Simulation summary

Formula  Symmetry  Case  Method  Average volume per atom [A^3/atom]  expt.
monoclinic Ga2Ba2O5  C2/m  -  r2SCAN+D3(BJ)-ATM  14.9  -
diamond cubic Sn  -  -1% biaxial strain in the (111) plane  mBEEF  34.8  unstrained Sn (Fd-3m): volume = 34.19 Å³/atom (diffraction)
Ta2VC  P63/mmc  -  PBEsol  13.9  -
rhombohedral Ge3Sn6C  R3m  -  HSE06  27.4  -
tetragonal Be4NaAs3  P4/mmm  -  MACE-MPA-0+D3(BJ) (machine-learned potential)  15.6  -
monoclinic BiSb3SSeTe4  Cm  -  r2SCAN+D3(BJ)  30.6  -
TaVNi2Al2  P-4m2  -  LDA  14.4  -
cubic AlSrF6  Fm-3m  +2.4% biaxial strain in the (001) plane  OFR2  19.2  -
RuPt  Pm-3m  -  r²SCAN  14.8  -
trigonal AlGa2N2Sb  P3m1  -  r²SCAN  16.4  -
tetragonal CuRh2Hf  P4/mmm  -  LDA  14.0  -
orthorhombic AlIn3P3N  Pmm2  -  HSE06  21.0  -
θ-Al2O3  -  -2% biaxial strain in the (001) plane  PBEsol  9.2  unstrained Al2O3 (C2/m): volume = 9.37 Å³/atom (diffraction)
monoclinic WNbTa4  C2/m  +1.6% biaxial strain in the (010) plane  PBEsol  17.5  -
trigonal SrRbSbCl6  P312  -  HSE06  36.6  -
GePb3C3Sn  R3m  -  LDA  20.4  -
orthorhombic Pd2NiIr3Sc6  Cmmm  -  PBEsol  16.5  -
tetragonal Si5C  I-4m2  -  r²SCAN  16.5  -
rhombohedral ErCsS2  R-3m  -1.2% biaxial strain in the (0001) plane  PBEsol  27.2  -
orthorhombic Al2In2AsSb3  Pmm2  -  r²SCAN  30.4  -
rhombohedral Zn5S4Te  R3m  -  PBEsol  20.8  -
Ti4S5Te3  P3m1  -1.2% uniaxial strain along [11-20]  LDA  20.5  -
trigonal Pb5S4Te  P3m1  -  r²SCAN  35.5  -
orthorhombic PtTa3B4  Pmmm  -  optPBE-vdW  11.2  -